DFT results

LDA predicts that Hf2ZrWC4 (hafnium zirconium tungsten carbide) [C2/m] has a density of states within about 0.2 eV of the Fermi level of 0.306 states/eV per atom.
PBE+D3(BJ) gives LiTi3S6 (lithium titanium sulfide) [P-3m1] (+2% (0001) biaxial strain) a density of states within about 0.2 eV of the Fermi level of 0.417 states/eV per atom, an energy relative to the unstrained cell of 7.423 meV/atom and a mean in-plane stress, positive in tension of 3.404 GPa.
PBEsol predicts that NaTiAs (sodium titanium arsenide) [P4/nmm] has a density of states within about 0.2 eV of the Fermi level of 0.879 states/eV per atom, a shear modulus (Hill average) of 19.65 GPa, a Young's modulus (Hill average) of 51.47 GPa, an elastic constant C11 of 69.06 GPa, an elastic constant C12 of 35.13 GPa and an elastic constant C13 of 35.22 GPa.
PBE+SOC gives MgGePBi [R3m] (+1.6% uniaxial strain along [1-100], other dimensions held) (remark: doubtful) a density of states within about 0.2 eV of the Fermi level of 0.216 states/eV per atom.
PBE gives Cr3Te4 (chromium telluride) [C2/m] (-1% (010) biaxial strain) a density of states within about 0.2 eV of the Fermi level of 0.352 states/eV per atom, a spin polarisation near the Fermi level of 83.30 %, a largest spin moment on one atom of 3.349 μB, an energy relative to the unstrained cell of 1.372 meV/atom and a mean in-plane stress, positive in tension of -0.866 GPa. In experiments on unstrained Cr3Te4 (monoclinic, C2/m), the ordered moment is 2.68 μB (single crystal, for Cr, 3 K, field-dependent magnetization M(H)).
PBEsol gives the Co-Fe compound CoFe [R-3m] a density of states within about 0.2 eV of the Fermi level of 1.144 states/eV per atom, a mean Fermi velocity of 2.824 10⁵ m/s, a spin polarisation near the Fermi level of -59.22 % and a largest spin moment on one atom of 2.498 μB. In experiments on CoFe (Pm-3m), the ordered moment is 2.9 μB (for Fe).
r2SCAN gives B2 NiMn a density of states within about 0.2 eV of the Fermi level of 0.514 states/eV per atom, a spin polarisation near the Fermi level of -37.69 % and a largest spin moment on one atom of 3.848 μB.
PBEsol gives C1 Si1 Ti2 [R-3m] (+0.8% (0001) biaxial strain) a density of states within about 0.2 eV of the Fermi level of 0.468 states/eV per atom, a mean Fermi velocity of 4.086 10⁵ m/s, an energy relative to the unstrained cell of 1.157 meV/atom and a mean in-plane stress, positive in tension of 2.522 GPa.